Formula, Symmetry, expt., Method, Result
VWCl6, R-3, -, r2SCAN+U, density 4.10 g/cm^3; signed distance to the hull of all other phases (positive above) 93 meV/atom
Ba3 Ir2 O9, R-3m, -, PBE, calculated direct band gap 0.32 eV
Au1 Ba1 Rh3 Sr1, R3m, -, r2SCAN, density 9.90 g/cm^3; signed distance to the hull of all other phases (positive above) 45 meV/atom; atomization energy per atom 4.29 eV/atom; total density of states (TDOS) at E_F 0.47 per eV per atom
lenaite (AgFeS2), -, volume 20.04 Å³/atom (diffraction), r2SCAN+rVV10, average volume per atom 20 Å3/atom